Computed values

ZrTiCu, (110) thin film, about 9 Å thick, with lithium in place of the outermost copper by HISS -> magnetic moment 0.39 μB/atom
LaCu₂F₆ (No. 12), (010) facet, 6.1 Å thick film by HISS -> magnetic moment 0.11 μB/atom
YFePdSi2 (I-4m2), (100) surface, 9.9 Å film by r2SCAN meta-GGA (remark: doubtful) -> magnetic moment 0.08 μB/atom
Ca₂LaFe₃O₉ (No. 164) by vdW-DF-C09 -> magnetic moment 0.64 μB/atom
full-Heusler Co₂MnGa by GGA-PBEsol -> magnetic moment 1.02 μB/atom; vs expt.: saturation moment per atom = 1.012 μB (L21 full Heusler (Cu2MnAl type), magnetometry)
Mn₄AlFeCo₂C₈ (No. 5) by HSE06 hybrid DFT -> magnetic moment 0.67 μB/atom
Ir₃Co (No. 44) by r2SCAN meta-GGA -> magnetic moment 0.76 μB/atom
IrCoGe2 (P4/mmm), (110) surface, 6.2 Å film by DFT-LDA -> magnetic moment 0.06 μB/atom
ZrCo₂Al (No. 221) by GGA-PBEsol -> magnetic moment 0.23 μB/atom; vs expt.: ZrCo2Al (L2_1, Fm-3m): saturation moment per atom = 0.15 μB
Mn₈N, (111) thin film, slab thickness of about 8 Å by r2SCAN meta-GGA (remark: doubtful: the cell isn't fully relaxed) -> magnetic moment 2.97 μB/atom
NiAu (No. 129), (001) facet, 20.8 Å thick film by GGA-PBEsol -> magnetic moment 0.24 μB/atom
Mg₃La₂Co₂ (No. 12), (100) facet, 14.9 Å thick film by GGA-PBEsol -> magnetic moment 0.07 μB/atom
TiHg, (101) thin film, slab thickness of about 14 Å by r2SCAN meta-GGA -> magnetic moment 0.59 μB/atom
Ba2LaRuS6 (Fm-3m) by SOGGA (remark: not the ground state) -> magnetic moment 0.00 μB/atom
Co₂Cu₂Al (No. 139), (001) facet, 14.2 Å thick film by GGA-PBEsol -> magnetic moment 0.27 μB/atom
Fe₆Pt₅Ni (No. 71), (001) facet, 11.2 Å thick film by GGA-PBEsol -> magnetic moment 1.64 μB/atom